{"compound": "BaCa2PSb", "space_group": "P4mm", "method": "r²SCAN", "ε(0)": 12.5}
{"compound": "Sc2Se3", "space_group": "P2_1/m", "method": "GGA-PBEsol", "density [g/cm3]": 4.574, "average distance from each atom to its closest neighbor [Å]": 2.627, "b [Å]": 3.809, "unit-cell parameter c [Å]": 9.610, "β (conventional cell) [deg]": 102.1, "⟨d_NN⟩ (Sc site, 6-fold coordination) [Å]": 2.701, "lab value": "Sc2Se3 (Sc2S3 type, orthorhombic, Fddd): density = 4.55 g/cm³ (298 K)"}
{"compound": "K4CdAs2", "space_group": "R-3m", "system": "pressure: 4 GPa", "method": "HSE06@PBE", "theoretical E_gap [eV]": 1.56}
{"compound": "MoVS2Se2", "space_group": "P3m1", "system": "at 4 GPa", "method": "HSE12s", "net magnetic moment μ [Bohr magnetons per atom]": 0.17}
{"compound": "ZnGa2Te4", "space_group": "R-3m", "method": "r2SCAN+D3(BJ)", "density [g/cm3]": 5.704, "average distance from each atom to its closest neighbor [Å]": 2.619, "lattice parameter along the a axis [Å]": 4.166, "unit-cell parameter c [Å]": 41.55, "⟨d_NN⟩ (Zn site, 6-fold coordination) [Å]": 2.803, "lab value": "ZnGa2Te4 (defect chalcopyrite, I-4): density = 5.67 g/cm³ (structure assignment uncertain)"}
{"compound": "Ce3P4", "space_group": "R-3m", "method": "GGA-PBEsol", "remark": "without LO-TO splitting", "highest phonon wavenumber at q = 0 (without LO–TO splitting) [cm-1]": 278}
{"compound": "TeAsCl", "space_group": "P6_3mc", "method": "HSE06+D3", "theoretical minimum direct band gap [eV]": 1.875}
{"compound": "InScGe2O7", "space_group": "C2", "system": "fixed YScGe2O7 cell", "method": "HSE", "theoretical minimum direct band gap [eV]": 4.500}
{"compound": "AlHfZn", "space_group": "I4mm", "method": "GGA-PBEsol", "resistivity ρ at 300 K [μΩ cm]": 21.1}
{"compound": "Nb2V2CN3", "space_group": "P2/m", "method": "GGA-PBEsol", "electronic density of states near the Fermi level (within about 0.2 eV) [states/eV per atom]": 0.445, "VRH shear modulus G [GPa]": 190.4, "modulus of elasticity (Hill average) [GPa]": 479.4, "Poisson's ratio ν_H in the Hill approximation": 0.259, "longitudinal wave velocity of the polycrystalline aggregate [km s⁻¹]": 8.895, "transverse elastic wave velocity in the polycrystal [km s⁻¹]": 5.072}
{"compound": "alpha-VIr", "space_group": "Cmmm", "method": "SG4", "electronic density of states near the Fermi level (within about 0.2 eV) [states/eV per atom]": 0.678, "mean Fermi velocity ⟨v_F⟩ [10⁵ m/s]": 2.733}
{"compound": "Ba2Ag2AsBi", "space_group": "P-6m2", "method": "LDA", "theoretical E_gap [eV]": 0.00}
{"compound": "TiSnS3Se", "space_group": "Pm", "system": "pressure: 4 GPa", "method": "rVV10", "remark": "without LO-TO splitting", "highest phonon wavenumber at q = 0 (without LO–TO splitting) [cm-1]": 332}
{"compound": "Fr2Ag3I2Br3", "space_group": "C2/m", "method": "GGA-PBEsol", "remark": "without LO-TO splitting", "highest phonon wavenumber at q = 0 (without LO–TO splitting) [cm-1]": 153}
{"compound": "Na2Al2STeSe2", "space_group": "C2", "system": "fixed Ag2Al2STeSe2 cell", "method": "GGA-PBEsol", "lowest ω_opt(Γ) (< 0 if imaginary) [cm-1]": 21.27, "average high-frequency dielectric constant": 5.197, "mean long-wavelength refractive index": 2.280}
{"compound": "IrAg5", "space_group": "Cmmm", "method": "PET-OMat-S (machine-learned potential)", "mean atomic volume [Å³ per atom]": 17.1}
{"compound": "Na3Eu2BiS6", "space_group": "C2/m", "method": "GGA-PBEsol", "bulk modulus K [GPa]": 42}
{"compound": "Ba2Co2RhAuB4", "space_group": "C222", "method": "GGA-PBEsol", "elastic-constant Debye temperature T_D [K]": 355.0}
{"compound": "CaCu4P2", "space_group": "R-3m", "system": "under biaxial strain of +0.5% in the (0001) plane", "method": "r²SCAN", "mean atomic volume [Å³ per atom]": 14.8}
{"compound": "MgY3O", "space_group": "Pm-3m", "method": "GGA-PBEsol", "bulk modulus K [GPa]": 74}
{"compound": "ZrTaSn", "space_group": "P4/nmm", "method": "GGA-PBEsol", "E_form [eV/atom]": -0.38}
{"compound": "Ge2Si", "space_group": "I-4m2", "method": "GGA-PBEsol", "mean atomic volume [Å³ per atom]": 21.8}
{"compound": "Sr2AlNbO6", "space_group": "I4/m", "method": "HSE", "remark": "doubtful", "theoretical E_gap [eV]": 4.61}
{"compound": "InSe", "space_group": "C2/m", "system": "under biaxial strain of -1.5% in the (100) plane", "method": "HSE06+D3", "remark": "without LO-TO splitting", "highest phonon wavenumber at q = 0 (without LO–TO splitting) [cm-1]": 229, "lab value": "unstrained InSe (gamma (layered), R3m): highest zone-centre phonon = 227 cm⁻¹ (Raman)"}